Computed values

defect zinc-blende Si$_{3}$P$_{4}$ | MGGAC | mean electron effective mass: 0.41 m_e
potassium palladium sulfide K$_{2}$PdS$_{2}$ [Immm] | DFT-r2SCAN | density: 3.417 g/cm³ | mean distance to the nearest neighbour: 2.728 Å | lattice constant a: 3.614 Å | lattice constant b: 7.140 Å | lattice constant c: 9.370 Å | mean distance from the S site to its 2 nearest neighbours: 2.381 Å
SrCaZrPbO6 [R3], -0.8% uniaxial strain along [1-100] | evGW0@PBEsol | theoretical smallest direct gap: 3.971 eV
magnesium cadmium hafnium oxide Mg$_{3}$Cd$_{3}$HfO$_{8}$ [C2/m] | optB88-vdW | theoretical band gap: 1.08 eV
ordered GaP$_{0.2}$As$_{0.8}$ [R3m] | PET-OMAD-S+D3(BJ) (machine-learned potential) | shear modulus (Hill average): 39.03 GPa | Young's modulus (Hill average): 99.41 GPa | elastic constant C11: 134.3 GPa | elastic constant C12: 47.39 GPa | elastic constant C13: 37.99 GPa | elastic constant C33: 142.7 GPa
Ba$_{2}$SrPbTeS$_{3}$ [Pm] | vdW-DF-cx (remark: doubtful) | mean electron effective mass: 0.59 m_e
Hf$_{2}$ZrCu intermetallic [P4/mmm] | DFT-r2SCAN | density: 10.80 g/cm³ | mean distance to the nearest neighbour: 2.899 Å | lattice constant a: 3.170 Å | lattice constant c: 7.833 Å | mean distance from the Cu site to its 8 nearest neighbours: 2.816 Å
barium gold lead telluride BaAu$_{2}$PbTe$_{4}$ [I222] | DFT-r2SCAN | lattice constant a: 7.475 Å | lattice constant b: 8.544 Å | lattice constant c: 8.965 Å | density: 7.244 g/cm³ | mean distance to the nearest neighbour: 2.782 Å
gold gallium aluminum antimonide AuGa$_{2}$AlSb$_{4}$ [C2/m] | DFT-PBEsol | volume: 23.5 Å³/atom
Ag$_{2}$CdSiS$_{4}$ [Pmn2$_{1}$], +1.6% (010) biaxial strain | PET-OMAD-S+D3(BJ) (machine-learned potential) | volume: 21.0 Å³/atom
Be$_{4}$Si$_{3}$CN$_{8}$ [C2], uniaxial strain ε = -3.6% along [001] | DFT-PBEsol (remark: without LO-TO splitting) | highest zone-center phonon frequency: 1058 cm-1
AgCuSb [F-43m] | LAK | formation energy: 0.05 eV/atom
SrCu$_{2}$Ga intermetallic [R-3m] | SCAN | volume: 20.4 Å³/atom; vs measured: volume 20.96 Å³/atom (diffraction)
ordered YAs$_{0.75}$Sb$_{0.25}$ [Cmmm] | DFT-HSE06 | elastic Debye temperature: 337.7 K
silver calcium lead bromide Ag$_{2}$CaPbBr$_{6}$ [R3] | LC-ωPBE+SOC | bulk modulus: 29 GPa
P2Se [P21/m], +1.5% biaxial strain in the (001) plane | DFT (LDA) | theoretical band gap: 0.00 eV
Hf$_{2}$SnTe$_{3}$H$_{6}$ [Cm] | DFT-PBEsol | formation energy: -0.21 eV/atom
H$_{3}$SBr [R3m] | optB88-vdW (remark: without LO-TO splitting) | highest zone-center phonon frequency: 2175 cm-1
ordered Cd$_{0.75}$Hg$_{0.25}$Se [P-43m] | GAM | lowest optical phonon at the zone centre (negative if imaginary): 30.62 cm⁻¹
La10CuAu [I4/mmm] | DFT-HSE06 | formation energy: -0.14 eV/atom
1T-VS$_{2}$ | PBEsol+DMFT | largest lasting moment of a d shell in the paramagnet: 0.455 μB | largest instantaneous moment of a d shell: 1.837 μB | mass enhancement of the quasiparticles: 1.442
NiIn2 [Fm-3m] | MS2 | formation energy: -0.16 eV/atom
MgPt$_{2}$Ni intermetallic [C2/m] | rev-vdW-DF2 | density of states within about 0.4 eV of the Fermi level: 0.886 states/eV per atom | spin polarisation near the Fermi level: -15.35 % | largest spin moment on one atom: 0.405 μB
V4Te7Se [P3m1] | HSEsol | net magnetic moment: 0.46 μB/atom